We ran SevenNet-l3i5 (machine-learned potential) on Pr2TiAlO6 (space group R-3) (-1% uniaxial strain along [0001]) and found that its volume is 12 Å³/atom. We ran PET-OMAD-S (machine-learned potential) on PbGe9 (space group Imm2) and found that its volume is 24 Å³/atom. We ran r2SCAN on LaYAl2O6 (space group I-42m) (at 1.5 GPa) and found that its volume is 10 Å³/atom. We ran PBE on MnSiCO (space group Cm) and found that its volume is 11 Å³/atom. When CsCl-type YCu (at 2 GPa) is calculated with LDA, the volume is 19 Å³/atom. When chalcopyrite LiInTe2 is calculated with PBE+D3, the volume is 32 Å³/atom. We ran SevenNet-0+D3(BJ) (machine-learned potential) on AsF5 (space group I4/m) (-0.8% biaxial strain in the (001) plane) and found that its volume is 14 Å³/atom. When unstrained AsF5 (P63/mmc) is measured, the volume is 15.42 Å³/atom (diffraction). When GeCuTe2 (space group P4/mmm) is calculated with PET-OMat-S (machine-learned potential), the volume is 24 Å³/atom. When Au (space group Fm-3m) (-2.25% biaxial strain in the (001) plane) is calculated with r2SCAN, the volume is 17 Å³/atom. Experimentally, unstrained Au (Fm-3m) has a volume of 16.88 Å³/atom (293 K, diffraction). When Co2Ge (space group Pnma) (+1% biaxial strain in the (010) plane) is calculated with PBEsol, the volume is 11 Å³/atom. When Mo4GaSe8 (space group F-43m) is calculated with MACE-MPA-0 (machine-learned potential), the volume is 21 Å³/atom. Measurements on Mo4GaSe8 (F-43m) find a volume of 20.20 Å³/atom (65 K, diffraction). When Al3B3N5Sb (space group P3m1) is calculated with rev-vdW-DF2, the volume is 13 Å³/atom. When Mo3SnS8 (space group Pmm2) is calculated with rev-vdW-DF2, the volume is 19 Å³/atom. When GaBP2 (space group R3m) (+0.5% uniaxial strain along [0001]) is calculated with PBE, the volume is 16 Å³/atom. When NbSi5C5Sn (space group Pm) is calculated with PBEsol, the volume is 14 Å³/atom. We ran PET-MAD-S 1.6 (machine-learned potential) on AgInSTe (space group I2_12_12_1) (-0.75% uniaxial strain along [010]) and found that its volume is 29 Å³/atom.